formula  symmetry  case  theory  remark  volume [Å³ per atom]  experimental value
GeSiN2O  Cm, #8  -2.4% biaxial strain in the (001) plane  PBEsol  -  12.5  -
NiFe  R-3m, #166  -  PBE  -  11.4  NiFe (P4/mmm): volume = 11.49 Å³/atom (diffraction)
HfTi3O8  Cm  -1.2% biaxial strain in the (001) plane  PET-MAD-S 1.6+D3(BJ) (machine-learned potential)  -  12.3  -
FeCo2Pt  Pmmm, #47  -  EAM (force field)  -  11.8  -
Zr2AgC  P63/mmc, #194  +1% biaxial strain in the (0001) plane  PBEsol  -  17.0  -
RuCo2Ni  P4/mmm  -  PBEsol  not the ground state  11.1  -
Li2Pd  P6/mmm  -  PBE  -  14.1  volume = 14.02 Å³/atom (diffraction)
ordered Zr1.5Hf1.5N4  Imm2, #44  -  PBE  -  13.6  -
IrCu  P-6m2, #187  -  MACE-MPA-0 (machine-learned potential)  -  13.4  -
ordered In0.5Ga0.5TlSe2  P2/m, #10  +1% biaxial strain in the (001) plane  PET-OMAD-S (machine-learned potential)  -  25.4  -
SbInP2  Cm, #8  -  PET-OMat-S (machine-learned potential)  -  25.2  -
In2GaP3  I-4m2, #119  -1% biaxial strain in the (110) plane  PET-MAD-S 1.6 (machine-learned potential)  -  23.6  -
HfWO4  P4/mmm  -  PBEsol  -  10.1  -
ordered Ge0.625Si0.375  P3m1, #156  +1.5% biaxial strain in the (0001) plane  PET-MAD-S 1.6 (machine-learned potential)  -  22.2  -
ordered K0.5Cs0.5Cl0.5I0.5  P4/mmm, #123  at 1 GPa  PBEsol  -  42.3  -
In2AsN  P-4m2  -  PBEsol  -  21.2  -
ordered CoGe0.5Si0.5  P21, #4  -  PET-OMAD-S+D3(BJ) (machine-learned potential)  -  10.9  -
PdCo3Ge4  Pm, #6  -  PET-OMat-S (machine-learned potential)  -  14.1  -
orthorhombic NiGe  Pnma  -2.25% uniaxial strain along [100]  PET-OMat-S (machine-learned potential)  -  13.6  unstrained NiGe (Pnma): volume = 13.40 Å³/atom (diffraction)
NiCo2TiAl2  P-4m2, #115  -  SevenNet-0 (machine-learned potential)  -  15.1  -
AgIn4  Ccce, #68  -  PBE  -  26.2  -
ordered PtPdGe0.5Si1.5  Pm, #6  -0.8% biaxial strain in the (001) plane  PBEsol  -  14.9  -
HfSi4Ge5  Cm  -  PBE  -  23.6  -
HfTa3Si4  Pmm2, #25  -  PET-MAD-S 1.6 (machine-learned potential)  doubtful: it relaxed to a cell whose proportions differ from the given one's by over 8%  16.4  -